DFT results

PBEsol predicts that a sheet of Cr4O4Br3Cl has a highest spin magnetic moment among all atomic sites of 2.380 μ_B and a ΔE$_{mix}$ vs. isostructural 2D CrOBr and 2D CrOCl of -0.395 meV atom⁻¹.
PBEsol gives a (11$\bar{2}$0)-oriented surface of O3-KCrS$_{2}$ (thickness t = 3.6 Å) a highest spin magnetic moment among all atomic sites of 2.549 μ_B.
PBE gives $\mathrm{In_{Pb}}$ in PX-phase PbTiO$_{3}$ (sublattice concentration 1/8) (remark: doubtful) a highest spin magnetic moment among all atomic sites of 0.104 μ_B.
LDA predicts that a two-dimensional crystal of monoclinic FePS$_{3}$ (space group #12) (layer count 1) has a highest spin magnetic moment among all atomic sites of 3.113 μ_B.
revTPSS gives monoclinic NaCoZr$_{2}$F$_{11}$ (space group #12) a highest spin magnetic moment among all atomic sites of 2.724 μ_B.
LDA+U predicts that monoclinic MgMnO$_{2}$ (space group #12) has a highest spin magnetic moment among all atomic sites of 4.591 μ_B.
LDA predicts that rhombohedral CrCl$_{3}$ has a highest spin magnetic moment among all atomic sites of 2.737 μ_B. As measured, CrCl3 (R-3) has an ordered moment of 2.86 μB (single crystal, for Cr, 5.5 K, single-crystal neutron diffraction).
PBE predicts that a (110)-oriented surface of orthorhombic MnCoNi$_{2}$ (space group #47) (thickness t = 8.3 Å) has a highest spin magnetic moment among all atomic sites of 3.684 μ_B.
r2SCAN gives orthorhombic LiMnVO$_{4}$ (space group #63) (remark: not the ground state) a highest spin magnetic moment among all atomic sites of 4.078 μ_B.
LDA+U predicts that orthorhombic CrOCl (space group #59) has a highest spin magnetic moment among all atomic sites of 2.913 μ_B.
HSE03 predicts that trigonal H$_{2}$FeO$_{2}$ (space group #164) has a highest spin magnetic moment among all atomic sites of 3.694 μ_B. Experiment gives it an ordered moment of 3.5 μB (for Fe, 10 K, neutron powder diffraction).
r2SCAN gives orthorhombic CrVO4 (space group Cmcm) a highest spin magnetic moment among all atomic sites of 2.816 μ_B. In experiments on it, the ordered moment is 2.1 μB (for Cr, 4.2 K).
LDA predicts that hexagonal Si$_{12}$CN$_{15}$ (space group #174) (remark: doubtful) has a highest spin magnetic moment among all atomic sites of 0.185 μ_B.
PBEsol predicts that a (010)-oriented surface of orthorhombic Fe$_{3}$Ni (space group #65) (thickness t = 3.9 Å) has a highest spin magnetic moment among all atomic sites of 2.729 μ_B.
HSE06 gives orthorhombic Zr$_{3}$VN$_{4}$ (space group #65) a highest spin magnetic moment among all atomic sites of 1.833 μ_B.
PBEsol gives rhombohedral TiAlGa$_{2}$O$_{6}$ (space group #146) a highest spin magnetic moment among all atomic sites of 0.630 μ_B and a ΔH$_{mix}$ relative to AlGa$_{3}$O$_{6}$ (R3) and Ti$_{3}$AlO$_{6}$ (R3) of 61.49 meV atom⁻¹.
PBE gives V2AlO4 (space group I41/amd) a highest spin magnetic moment among all atomic sites of 1.628 μ_B.
PBE predicts that cubic MoCoSi (space group #216) has a highest spin magnetic moment among all atomic sites of 0.446 μ_B.
PW91 predicts that rhombohedral NiO (space group #166) has a highest spin magnetic moment among all atomic sites of 1.333 μ_B. Measurements on it find an ordered moment of 1.94 μB (for Ni, 2 K, neutron powder diffraction).
rSCAN predicts that $\mathrm{N_{O}}$ (next to 1 W) in tetragonal ordered W$_{0.5}$Mo$_{0.5}$O$_{3}$ (space group #103) (sublattice concentration 1/24) has a highest spin magnetic moment among all atomic sites of 0.541 μ_B.
PBE+D4 predicts that $\mathrm{N_{O}}$ in tetragonal RbTlO (space group #129) (sublattice concentration 1/8) has a highest spin magnetic moment among all atomic sites of 0.796 μ_B.
MS2 gives cubic CoMgCr$_{4}$O$_{8}$ (space group #216) (remark: not the ground state) a highest spin magnetic moment among all atomic sites of 2.861 μ_B.
PBEsol gives a neutral Cd-on-S antisite in CdBe3SSe3 (space group R3m) (32-atom cell) a highest spin magnetic moment among all atomic sites of 0.192 μ_B.
PBE gives hexagonal Nb$_{4}$VS$_{8}$ (space group #194) a highest spin magnetic moment among all atomic sites of 1.987 μ_B.
PBE gives CsKMnH6 (space group F-43m) a highest spin magnetic moment among all atomic sites of 2.335 μ_B.
PBEsol gives a (001)-oriented surface of triclinic Na$_{2}$LiNi$_{3}$O$_{6}$ (space group #2) (thickness t = 6.2 Å) a highest spin magnetic moment among all atomic sites of 0.682 μ_B.
LDA+U predicts that a (101)-oriented surface of tetragonal FeO (space group #131) (thickness t = 9.9 Å) (remark: not the ground state) has a highest spin magnetic moment among all atomic sites of 3.737 μ_B.
RPBE gives Sb substituting for Se in a sheet of Sn2PtS4Se2 (1 in 6) a highest spin magnetic moment among all atomic sites of 0.281 μ_B.
LDA gives $\mathrm{F_{O}}$ (7-fold site) in tetragonal Cs$_{2}$RbTaO$_{8}$ (space group #121) (sublattice concentration 1/16) a highest spin magnetic moment among all atomic sites of 0.194 μ_B.
PBE gives Zn substituting for Al in In3AlO6 (space group R3) (1 in 4) a highest spin magnetic moment among all atomic sites of 0.097 μ_B.
HSEsol predicts that $\mathrm{V_{Cd}}^{0}$ in rhombohedral ordered Cd$_{0.5}$Zn$_{0.5}$Te (space group #160) (28-atom supercell) has a highest spin magnetic moment among all atomic sites of 0.226 μ_B.
HSE06 gives $\mathrm{Ga_{Si}}$ (next to 1 Si and 3 Sn) in trigonal ordered Si$_{0.5}$Ge$_{0.25}$Sn$_{0.25}$ (space group #156) (sublattice concentration 1/18) a highest spin magnetic moment among all atomic sites of 0.131 μ_B.